Computed values

GaN (P6_3/mmc)
functional: rev-vdW-DF2
average electron effective mass: 0.19 m0
experimental value: GaN (wurtzite, P63mc): electron mass 0.2 m_e

Sc2InGaO6 (P-6m2)
functional: PBEsol
average electron effective mass: 0.39 m0

Mn3ZnF8 (P-42m), uniaxially strained by +2.4% along [001]
functional: SevenNet-0 (machine-learned potential)
volume per atom: 12 Å³ per atom

Cu2InGaO4 (P-3m1), under 3 GPa
functional: PBEsol
min. optical phonon freq. at Γ (imag. as negative): 36.00 cm-1

ordered GeS0.5Se0.5, sheet, strained +2% along both in-plane axes
functional: LDA
min. optical phonon freq. at Γ (imag. as negative): 74.30 cm-1

MnS2 (Fd-3m), magnetic moments reversed on every other (001) plane
functional: r²SCAN+rVV10
average DOS within approximately ±0.4 eV of the Fermi level: 0.172 states/eV per atom
maximum site-projected spin moment: 2.928 Bohr magnetons
experimental value: MnS2 (pyrite, Pa-3): ordered moment 5 μB (for Mn)

Ga3AlO6 (Cm), at 10 GPa
functional: PET-OMAD-S+D3(BJ) (machine-learned potential)
volume per atom: 10 Å³ per atom

anatase-type ZrO2
functional: LDA
remark: doubtful: it includes the strain energy of another functional's geometry
total energy relative to the CaF₂-type structure: 60.96 meV atom⁻¹

zinc-blende Si0.5Sn0.5
functional: GFN1-xTB (tight binding)
E − E(R3m): -10.68 meV atom⁻¹

CuGaC2O6 (R-3)
functional: PBE
density ρ: 4.244 g/cc
average distance from each atom to its closest neighbor: 1.470 angstrom
unit cell dimension a: 4.690 angstrom
c lattice constant: 15.61 angstrom
mean distance between the gallium site and the 6 closest atoms: 2.019 angstrom

ZrSSe (R3m), on the lattice of SnSSe
functional: PBE
remark: doubtful: differences from other cells or methods may come from unequal k-meshes, smearings or other settings
B0: 32 GPa

Ag3Zn (Pm-3m)
functional: WC
B0: 119 GPa

Ti2HfMoC4 (P2/m), +3.6% uniaxial strain along [001]
functional: PBE
average DOS within approximately ±0.2 eV of the Fermi level: 0.401 states/eV per atom
energy relative to the unstrained structure: 19.12 meV atom⁻¹
tension-positive uniaxial stress: 15.36 GPa

TaVO5 (I4mm)
functional: PBE
volume per atom: 17 Å³ per atom
experimental value: TaVO5 (Pnma): volume 16.19 Å³/atom (diffraction)

2H-SnS2 (P-3m1)
functional: PBE
remark: doubtful: it includes the strain energy of another functional's geometry
E − E(I-42d): -63.20 meV atom⁻¹

CuCo2Ge2 (Pmma), under biaxial strain of +1.6% in the (100) plane
functional: LDA
average DOS within approximately ±0.2 eV of the Fermi level: 0.722 states/eV per atom
spin polarisation near the Fermi level: -7.36 %
maximum site-projected spin moment: 0.148 Bohr magnetons

Sn2GeSiO8 (Pmmm), under biaxial strain of -1% in the (100) plane
functional: r2SCAN
unit cell dimension a: 3.023 angstrom
lattice parameter b: 6.386 angstrom
c lattice constant: 6.409 angstrom
density ρ: 6.257 g/cc
average distance from each atom to its closest neighbor: 1.899 angstrom
shortest Si–X distance (X in the first shell): 1.881 angstrom

Ga2AlP3 (Cmc2_1), under biaxial strain of +0.8% in the (100) plane
functional: GFN1-xTB (tight binding)
energy relative to the unstrained structure: 1.235 meV atom⁻¹
half-trace of the in-plane stress tensor (compression negative): 1.114 GPa

PtPbSTe (R3m)
functional: MACE-MPA-0 (machine-learned potential)
remark: without LO-TO splitting
highest Γ-point phonon frequency: 193 cm-1

β-cristobalite SiO2 (I-42d), under biaxial strain of -0.5% in the (001) plane
functional: PBE
calculated smallest direct gap: 5.735 eV
experimental value: unstrained SiO2 (P42/mnm): optical gap 8.75 eV (single crystal, 290 K, optical absorption threshold)

rutile MnF2 (P4_2/mnm), under biaxial strain of +3.6% in the (001) plane
functional: PBEsol
remark: not the ground state
(001) out-of-plane strain: -3.179 %

GaP (R-3m)
functional: PET-OMat-S+D3(BJ) (machine-learned potential)
elastic constant C44: 41.25 GPa
isotropic Poisson ratio (VRH): 0.234
estimated Vickers hardness (empirical correlation): 7.270 GPa
longitudinal wave speed cL in a polycrystal: 5.803 km/s
aggregate shear-wave velocity VS: 3.421 km/s
θD^el: 413.6 K
experimental value: GaP (F-43m): Poisson's ratio 0.31 (single crystal), longitudinal speed of sound 6.32 km/s (298 K), transverse speed of sound 3.75 km/s, Debye temperature 446 K (300 K); GaP (zincblende, F-43m): Knoop hardness 964 kgf/mm²

willemite-II Si3N4, under 8 GPa
functional: LDA
calculated band gap Eg: 4.0 eV
experimental value: Si3N4 (amorphous) at ambient pressure: band gap 5.0 eV (approximate value)

PtIrNi2Si4 (Pm)
functional: PBE
average DOS within approximately ±0.2 eV of the Fermi level: 0.289 states/eV per atom